According to r2SCAN, BAlIn2N3P (space group Amm2, #38) has a mean distance from In to its 3 nearest neighbours of 2.174 Å.
At the DD-RSH-CAM level, InScY2N4 (space group I4/mmm, #139) shows a calculated band gap of 1.4 eV.
According to HSE03, ZnPb3SeTe3 (space group Pm, #6) has a mean electron effective mass of 0.28 m_e.
At the r2SCAN level, ordered Sn0.25Ge0.75 (space group R-3m, #166) (+3% uniaxial strain parallel to [11-20]) shows a calculated band gap of 0.0 eV.
At the HSE06 level, AlCoSi (space group P2_1/m, #11) shows a formation energy of -0.3 eV/atom.
At the HSE06+BSE level, h-BN (space group P63/mmc) (at 8 GPa) (remark: doubtful: the step to a band edge, which was taken from another method's bands, may not hold here) shows an energy of the lowest bright exciton of 5.375 eV.
At the TASK level, CuRb5Sb2 (space group R-3m, #166) shows a calculated smallest direct gap of 2.662 eV.
According to SevenNet-0+D3(BJ) (machine-learned potential), CdThNAs (space group R-3m, #166) (-0.75% uniaxial strain parallel to [11-20]) has a volume of 20 Å³/atom.
At the r2SCAN level, normal spinel magnesium aluminate (+2% uniaxial strain parallel to [110]) shows a static dielectric constant of 8. Measurements on unstrained MgAl2O4 (spinel, Fd-3m) find a static permittivity of 8 (ceramic).
At the PET-OMat-S+D3(BJ) (machine-learned potential) level, Ga2BAs2Sb (space group Imm2, #44) shows a shear modulus (Hill average) of 45.22 GPa, a Young's modulus (Hill average) of 113.1 GPa, a Poisson's ratio (Hill average) of 0.251, a Vickers hardness (empirical estimate) of 6.828 GPa, a longitudinal speed of sound in a polycrystal of 4.954 km/s and a transverse speed of sound in a polycrystal of 2.857 km/s.
At the HSE06 level, Cu2AgSbSe4 (space group I-42m, #121) (remark: doubtful) shows a calculated band gap of 0.3 eV.
At the v2-sregTM level, 33R-SiC (space group R3m) (+0.5% biaxial strain in the (11-20) plane) shows a calculated band gap of 2.0 eV. When unstrained SiC (33R, R3m) is measured, the band gap is 3.0 eV.
At the r2SCAN level, CoTiS2 (space group P-31m, #162) shows a density of 4.680 g/cm³, a mean distance to the nearest neighbour of 2.469 Å, a lattice constant a of 6.068 Å, a lattice constant c of 5.706 Å, a mean distance from Ti to its 6 nearest neighbours of 2.479 Å and a mean distance from Co to its 6 nearest neighbours of 2.471 Å.
According to PBEsol, Cu2AlSi (space group Fm-3m) (remark: doubtful) has a density of states within about 0.2 eV of the Fermi level of 0.494 states/eV per atom and a mean Fermi velocity of 8.810 10⁵ m/s.
According to HSE06, NiRh2Hf (space group P4/mmm, #123) has a bulk modulus of 225 GPa.
At the revTPSS level, NiRuW2 (space group Pmm2, #25) (-1% uniaxial strain parallel to [001]) shows a calculated band gap of 0.0 eV.
At the HSE06 level, Au3Mn2Mg (space group P4/mmm, #123) (remark: not the ground state) shows a volume of 17 Å³/atom.
According to optB86b-vdW, TaTiSi2 (space group Pmc2_1, #26) has a density of states within about 0.2 eV of the Fermi level of 0.534 states/eV per atom.
According to PBEsol, ZnMg2Pd9 (space group P-3m1, #164) has a bulk modulus of 162 GPa.
At the r2SCAN level, ZnPtMg2 (space group P4/mmm, #123) shows a formation energy of -0.5 eV/atom.
According to r2SCAN, MgCoO2 (space group P4/mmm) (remark: not the ground state) has a density of 5.112 g/cm³, a mean distance to the nearest neighbour of 2.090 Å and a mean distance from the Co site to its 6 nearest neighbours of 2.107 Å.
According to r²SCAN+D4, Li2MgZnH6 (space group R3) (at 3 GPa) has a mean electronic relative permittivity of 4.408, a long-wavelength refractive index (mean over directions) of 2.099 and a birefringence (extraordinary less ordinary index) of 0.030.
According to HSE06, Ag4PdCa (space group F-43m, #216) (biaxially strained by +0.5% in the (111) plane) has a density of states within about 0.2 eV of the Fermi level of 0.250 states/eV per atom, an energy relative to the unstrained cell of 0.366 meV/atom and a mean in-plane stress, positive in tension of 0.609 GPa.
According to PBEsol, Sn3Pb2MgTe6 (space group C2/m, #12) has a volume of 31 Å³/atom.
At the SevenNet-0 (machine-learned potential) level, Pd2Co2SrBa3N2 (space group Fmmm, #69) shows a volume of 23 Å³/atom.
At the MS0 level, calcium silicon nitride (space group I-42d, #122) shows a calculated band gap of 4.6 eV. As measured, CaSiN2 (Pbca) has an optical gap of 4.5 eV (at an unstated temperature, by diffuse reflectance).
At the r²SCAN+SOC level, L12 Pt3Ni (space group Pm-3m) (remark: doubtful) shows a density of states within about 0.2 eV of the Fermi level of 1.335 states/eV per atom.
According to r2SCAN, AlPd3 (space group I4/mmm, #139) has a density of states within about 0.2 eV of the Fermi level of 0.413 states/eV per atom, a mean Fermi velocity of 5.998 10⁵ m/s, a Drude plasma energy (mean over directions) of 5.764 eV, a Drude plasma energy (in the basal plane) of 5.299 eV, a Drude plasma energy (along c) of 6.597 eV and a resistivity times mean free path, ρλ (mean over directions) of 10.70 10⁻¹⁶ Ω m².
At the rev-vdW-DF2 level, Ru6WNbSi4 (space group I4/mmm, #139) (under an applied pressure of 2 GPa) shows a density of states within about 0.4 eV of the Fermi level of 0.506 states/eV per atom.
According to LDA, InNaSe2 (space group P-3m1, #164) has a calculated smallest direct gap of 1.193 eV.
At the MACE-MPA-0 (machine-learned potential) level, L12 AgPd3 (biaxially strained by -2.25% in the (001) plane) shows a volume of 16 Å³/atom.
At the HISS+SOC level, CoPtSi (space group P4/nmm, #129) shows a volume of 12 Å³/atom.